Compound & Space group & Case & expt. & Functional & Work function [eV] \\
\hline
NaCl-type YS(001) surface & - & 13.8 Å thick film & - & DFT (PBE) & 2.45 \\
CoNiSi2(001) surface & P21, #4 & 4.4 Å thick film & - & DFT (PBEsol) & 4.81 \\
L12 La3In & Pm-3m & (111) surface, 5.9 Å film & - & DFT (PBEsol) & 2.54 \\
WTe2 & Pmn21, #31 & two-dimensional (2D) nanosheet, 1 monolayer & WTe2 (Pmn21): work function = 4.9 eV ((001) face, laser ARPES) & DFT (LDA) & 4.57 \\
HfTa2C3 & - & (001) slab, ~10 Å slab cut parallel to {110} of the cubic parent structure, with W occupying the outermost Ta sites & - & DFT (PBEsol) & 4.66 \\
HfMoN2(11-20) surface & P-6m2, #187 & 7.2 Å thick film & - & DFT (PBEsol) & 3.21 \\
BaGe3(10-11) surface & P63/mmc, #194 & 11.5 Å thick film & - & DFT (PBE) & 3.61 \\
PtCuAl4(101) surface & P4/mmm, #123 & 10.1 Å thick film & - & DFT (PBEsol) & 4.11 \\